Calculated properties

[HSE06@PBE] rhombohedral SnPbSTe(11-20) surface (R3m), thickness t = 6.6 Å: calculated VBM–CBM gap = 0.8 eV
[DFT-r2SCAN] monoclinic AlGa5Sb6 (P2), neutral vacant gallium site (Va(Ga)) (site 3 of 3), 24-atom simulation cell: mean outward NN displacement Δr around the defect = -0.208 Å, largest host-atom relaxation distance = 0.226 Å
[DFT-PBEsol] hexagonal In2SrP2 (P63/mmc): calculated VBM–CBM gap = 0.3 eV
[r2SCAN+rVV10] rhombohedral PbSb2Te4 (R-3m), chlorine substitutional on tellurium (Cl(Te)) (3-fold site), 1-in-16 replacement: unit-cell edge length a = 4.388 Å, c lattice constant = 41.85 Å, doped-site bond distance d_avg, averaged over the 3 nearest neighbours = 2.948 Å, per-atom volume change ΔV/V0 = -0.332 %
[r2SCAN+rVV10] trigonal Ge2SbScSe5 (P3m1), nanosheet, 1L nanosheet (remark: doubtful): ionization potential (IP) = 5.0 eV
[DFT-PBE] InGa2P2As, (100) film, about 8 Å thick (on the ordered crystal's own axes): unit-cell edge length a = 5.739 Å, cell length b = 12.18 Å, mean NN distance = 2.416 Å, height difference Δz between the highest and lowest atoms = 6.804 Å
[DFT (LDA)] rhombohedral Ti2CN (R-3m), neutral interstitial hydrogen atom (H(i)), 28 atoms per supercell, pure elements as reference (remark: doubtful: it includes the strain energy of another functional's geometry): formation energy = 1.2 eV
[DFT-PBEsol] β-Ag2Te (P21/c), (010) surface, 6.6 Å film: CBM depth below vacuum = 4.4 eV
[DFT-PBE] Hf2CN (P-1), Cl substituting for C, 1 in 8: energy of substitution = 2.7 eV
[PET-OMat-S (machine-learned potential)] orthorhombic Co2Fe2Mn (Immm): formation enthalpy = 0.1 eV per atom
[DFT-PBE] AgHF2 (R-3m), (11-20) surface, 9.3 Å film (remark: doubtful: it includes the strain energy of another functional's geometry): surface energy γ = 0.1 J m⁻²
[DFT-PBEsol] V2AlC MAX phase (P63/mmc), neutral V vacancy, 32-atom cell, from the pure elements: formation energy = 4.0 eV
[DFT-PBEsol] rhombohedral CdPbTe2(11-20) surface (R-3m), thickness t = 6.6 Å: surface energy γ = 0.4 J m⁻²
[DFT (LDA)] Bi4AsTe4I (C2/m) (remark: doubtful: it includes the strain energy of another functional's geometry): formation enthalpy = -0.1 eV per atom
[PET-OMAD-S (machine-learned potential)] Ta2O5 (Cmmm), Nb substituting for Ta, 1 in 8: energy of substitution = 0.7 eV
[HSE06@PBE] orthorhombic H3OF (Pnma), nanosheet, N = 2 layers: ionization potential (IP) = 10.7 eV
[rSCAN] 2H-niobium disulfide, nanosheet, N = 3 layers: WF = 6.3 eV
[SevenNet-0+D3(BJ) (machine-learned potential)] Ga5AlP2As4 (Pm), neutral As vacancy (site 2 of 4), 24-atom cell, from the pure elements: formation energy = 2.7 eV
[DFT-r2SCAN] CaMgF4 (I41md): unit-cell edge length a = 6.924 Å, c lattice constant = 6.634 Å
[DFT (LDA)] PbO (P4/nmm): calculated VBM–CBM gap = 1.2 eV; vs experiment: band gap = 1.9 eV (litharge (α, tetragonal))
[PBE+D3(BJ)] tetragonal CdRb2I2Cl2 (I4/mmm): formation enthalpy = -1.6 eV per atom
[HSE06@PBE] MoW2S6, nanosheet: CBM depth below vacuum = 3.5 eV
[MS2] WGeSi (I4mm), (100) surface, 8.1 Å film: WF = 4.9 eV
[DFT-PBEsol] trigonal ordered Cd0.5Zn0.5Se (P3m1): calculated largest energy gap near the Fermi level = 0.612 eV, calculated energy gap between occupied and unoccupied states = 0.612 eV; vs experiment: Cd0.5Zn0.5Se (alloy, F-43m): band gap = 2.1 eV (experimental value quoted from Adachi's 2009 compilation)